Simulation summary

Within PBEsol, hexagonal InGaO<sub>3</sub> is found to have a computed band gap E<sub>g</sub> of 1.3 eV. As measured, InGaO3 (β-Ga2O3 type, C2/m) has a band gap of 3.3 eV (approximate). Within PBE0@PBE, double perovskite strontium zinc tungstate(010) (P2<sub>1</sub>/c, monoclinic) (5.6 Å thin film) is found to have a computed band gap E<sub>g</sub> of 5.4 eV. Within HSE06@PBE, monoclinic GaAlO<sub>3</sub>(100) (17.7 Å thin film) is found to have a computed band gap E<sub>g</sub> of 5.0 eV. Measurements on GaAlO3 (alloy, R-3c) find a band gap of 6.45 eV (film, XPS energy-loss onset). Within PBEsol, the (11-20) surface of AgInSn (P3m1) (6.7 Å film) is found to have a computed band gap E<sub>g</sub> of 0.0 eV. Within r2SCAN, CaC2-type barium dioxide(001) (16.9 Å thin film) is found to have a computed band gap E<sub>g</sub> of 2.8 eV. monoclinic Al<sub>2</sub>GaInS<sub>5</sub>Se (Pm) was studied in r²SCAN+D3(BJ), where its computed band gap E<sub>g</sub> equals 1.3 eV. wurtzite boron monophosphide(10-10) (P6<sub>3</sub>mc, hexagonal) (5.5 Å thin film) was studied in HSE06@PBE, where its computed band gap E<sub>g</sub> equals 1.7 eV. In the lab, bulk BP (adamantine, F-43m) shows a band gap of 2.0 eV (300 K). Within optB88-vdW, AlIn3N4 (P-43m) is found to have a computed band gap E<sub>g</sub> of 0.5 eV.